When monoclinic VTlSi2O6 (C2/c) is calculated with r2SCAN, the highest spin moment of any atom is 1.870 μB.
When unstrained RbFeMo2O8 (P-3) is measured, the ordered moment is 3.9 μB (for Fe, 2 K, neutron diffraction). We ran LDA on trigonal rubidium iron molybdate (P-3m1) (uniaxial [1-100] strain of +3%, laterally clamped) and found that its highest spin moment of any atom is 0.890 μB, its strain energy Es is 5.188 meV/atom and its uniaxial stress (+ tensile, − compressive) is 3.946 GPa.
We ran PBE+U on monoclinic Co2MnP2O8 (P21/c) and found that its highest spin moment of any atom is 4.660 μB.
In experiments on unstrained CoF2 (rutile, P42/mnm), the ordered moment is 2.57 μB (powder, for Co, neutron diffraction). We ran r2SCAN+rVV10 on CoF2 (P42/mnm) (-0.8% biaxial strain in the (001) plane) and found that its highest spin moment of any atom is 2.603 μB, its strain energy Es is 0.707 meV/atom and its avg. in-plane stress (+ = tension) is -1.262 GPa.
When a sheet of CdMnCl4 is calculated with r2SCAN, the highest spin moment of any atom is 4.523 μB.
When tetragonal V2ScAgO6 (P4/mmm) is calculated with PBE (remark: doubtful), the highest spin moment of any atom is 0.861 μB.
We ran PBE+U on orthorhombic Co2ScRbF10 (Pmma) and found that its highest spin moment of any atom is 3.210 μB.
We ran PBEsol on an ultrathin sheet of GaCrS2Cl2 (fixed CrGaS2Br2 cell) and found that its highest spin moment of any atom is 2.691 μB.
We ran LDA on hexagonal MnCdAsCl (P-6m2) and found that its highest spin moment of any atom is 4.801 μB.
When monoclinic ZnFeO2 (C2/m) is calculated with PBEsol (remark: not the ground state), the highest spin moment of any atom is 3.487 μB.
We ran PBE on rhombohedral NiCoMn2Sb2 (R3m) (ε_biax = +1.6% in the (11-20) plane) and found that its highest spin moment of any atom is 3.535 μB, its strain energy Es is 4.782 meV/atom and its avg. in-plane stress (+ = tension) is 2.840 GPa.
When Li2CoSe2 (P-4m2) is calculated with r2SCAN+rVV10 (remark: not the ground state), the highest spin moment of any atom is 2.449 μB.
When an ultrathin sheet of chromium oxybromide (strained -1.5% along both in-plane axes) is calculated with r2SCAN, the highest spin moment of any atom is 2.888 μB.
When CrN (orthorhombic antiferromagnetic, Pnma) at ambient pressure is measured, the ordered moment is 2.36 μB (for Cr, neutron diffraction). When tetragonal chromium nitride (I4/mmm) (under 5 GPa pressure) is calculated with PBE, the highest spin moment of any atom is 2.015 μB.
When Li16EuAl12 (I-43m) is calculated with PBE+U, the highest spin moment of any atom is 6.700 μB.
When V2Mn5SbO12 (C2/m) is calculated with PBE+U, the highest spin moment of any atom is 4.550 μB.
We ran r2SCAN on monoclinic CoK2SiO4 (Pc) and found that its highest spin moment of any atom is 2.640 μB.
We ran PBE+U on LiFe2BiO4 (P4/nmm) and found that its highest spin moment of any atom is 3.720 μB.
We ran HSE06 on CuTi4AlSe8 (F-43m) and found that its highest spin moment of any atom is 0.904 μB.
Experimentally, unstrained CoCl2 (rhombohedral, R-3m) has an ordered moment of 3 μB (for Co, neutron diffraction). When trigonal cobalt chloride (P-3m1) (fixed CoBr2 cell) is calculated with LDA, the highest spin moment of any atom is 2.430 μB.
When an ultrathin sheet of SbVSe4 is calculated with HSEsol, the highest spin moment of any atom is 1.679 μB.
We ran PBEsol on PbMn2SeTe2 (Imm2) and found that its highest spin moment of any atom is 4.253 μB.
When rhombohedral Mn2BiSbO6 (R3) (ferromagnetic configuration) is calculated with PBE, the highest spin moment of any atom is 3.739 μB.
Measurements on unstrained NaFeO2 (β, Pna21) find an ordered moment of 4.2 μB (for Fe, 290 K). When monoclinic sodium ferrite (C2/m) (ε_biax = +1% in the (100) plane) is calculated with HSE06, the highest spin moment of any atom is 4.204 μB.